Computed values

Compound & Space group & System & Functional & Remark & Result & experiment \\
\hline
InBiSe2 & R3m & +1.5% uniaxial strain along [1-100], other dimensions held & r²SCAN+rVV10 & - & average electron effective mass 0.25 m_0 & - \\
BiFeO6Tl2 & P1, No. 1 & spins parallel & HISS & - & maximum site-projected spin moment 4.078 μB & - \\
BN4Sc2Y & Pmmm, No. 47 & - & DFT (PBEsol) & - & frequency of the lowest Γ-point optical mode (negative values denote imaginary frequencies) -591.1 cm^-1 & - \\
AlIn2Sb3 & Imm2, No. 44 & - & CHGNet 0.3.0 (machine-learned potential) & doubtful: it relaxed to a cell whose proportions differ from the given one's by over 8% & atomic volume 28.5 Å³/atom & - \\
B2CoGaO6 & R-3, No. 148 & spins ferromagnetic & DFT (PBEsol) & - & formation energy per atom -1.88 eV/atom & - \\
SbSe2 & Pa-3, No. 205 & - & HSE06+D3(BJ) & - & electronic density of states near the Fermi level (within about 0.4 eV) 0.662 states/eV per atom & - \\
U3O8 & Cmmm & started as Cmmm & PBEsol+SOC & doubtful & total magnetic moment per atom 0.09 μB/atom & - \\
AsHfTi & P-62m, No. 189 & on the lattice of HfTiP & DFT (PBEsol) & - & electronic density of states near the Fermi level (within about 0.2 eV) 0.849 states/eV per atom & - \\
Se5Ta2 & C2/c, No. 15 & - & TPSS & doubtful: it includes the strain energy of another functional's geometry & formation energy per atom -0.52 eV/atom & - \\
AlGaS2Te & Cc, No. 9 & - & r²SCAN0 & doubtful: it includes the strain energy of another functional's geometry & total energy with respect to the Pmm2-ordered phase 0.179 meV atom⁻¹ & - \\
Al2Bi3Lu3N & Fmm2, No. 42 & - & hybrid DFT (HSE06) & - & electronic density of states near the Fermi level (within about 0.2 eV) 0.283 states/eV per atom & - \\
TeZn & P6422, No. 181 & - & hybrid DFT (HSE06) & - & atomic volume 26.1 Å³/atom & TeZn (F-43m): volume = 28.22 Å³/atom (diffraction) \\
HfZrS2Te2 & - & sheet, +1.5% uniaxial strain in its plane, at right angles to a shortest lattice vector, other dimensions held & CHGNet 0.3.0 (machine-learned potential) & - & frequency of the lowest Γ-point optical mode (negative values denote imaginary frequencies) -60.86 cm^-1 & - \\
CuLa2O4 & Cmce, No. 64 & +3% biaxial strain in the (001) plane & MVS & - & electronic density of states near the Fermi level (within about 0.4 eV) 0.141 states/eV per atom & - \\
AgNi2Sn & Ama2, No. 40 & at 6 GPa & hybrid DFT (HSE06) & - & calculated band-gap energy 0.00 eV & - \\
Ba2In & P-62m, No. 189 & - & WC & - & frequency of the lowest Γ-point optical mode (negative values denote imaginary frequencies) 43.28 cm^-1 & - \\